Computed values

Crystal & Symmetry & Case & experiment & Method & Remark & Result \\
\hline
ScAuGe & P63mc & +1% (11-20) biaxial strain & - & DFT (r2SCAN) & - & strain energy per atom 1.668 meV/atom; average in-plane stress (tensile positive) 1.510 GPa \\
Cs2SnAs2 & Ibam & - & - & DFT (r2SCAN) & - & calculated band gap E_g 1.3 eV \\
InGaPAs & P3m1 & (0001) plane strained biaxially by +2.4%, remaining dimensions unchanged & - & DFT (PBEsol) & - & strain energy per atom 12.35 meV/atom; average in-plane stress (tensile positive) 3.328 GPa \\
TiGa2AlP4 & Pm & - & - & DFT (PBE) & - & ρ_calc 3.287 g cm⁻³; mean distance to the closest neighbouring atom 2.394 angstrom; lattice parameter a 6.437 angstrom; length of lattice vector b 3.875 angstrom; lattice parameter c 6.848 angstrom; angle β between the conventional lattice vectors a and c 90.11 ° \\
spinel V3O4 & - & +1.2% (001) biaxial strain & - & MS2 & doubtful: the cell isn't fully relaxed & atomic volume 11 Å3/atom \\
Ge3Si5 & P3m1 & +5.4% shear strain between [1-100] and [11-20] & - & PBE0 & doubtful: the step to a band edge, which was taken from another method's bands, may not hold here & calculated E_g^dir 1.180 eV \\
MnRhGe & Ima2 & - & - & DFT (PBE) & - & total magnetic moment per atom 1.3 μB/atom \\
BaHgTe2 & R-3m & - & - & DFT (PBEsol) & - & ΔH_f -0.7 eV per atom \\
MoSSe & - & two-dimensional structure & - & HSE06@PBE & - & calculated E_g^dir 2.025 eV \\
La5AlO9 & P3m1 & - & - & MACE-MPA-0+D3(BJ) (machine-learned potential) & - & atomic volume 15 Å3/atom \\
GaAl6PAs6 & Imm2 & +1.5% shear strain between [010] and [100] & - & GFN1-xTB (tight binding) & - & strain energy per atom 0.298 meV/atom; shearing stress 0.290 GPa \\
NiAs-type molybdenum mononitride & - & - & MoN (P63mc): volume = 10.01 Å³/atom (diffraction) & DFT (PBEsol) & - & atomic volume 10 Å3/atom \\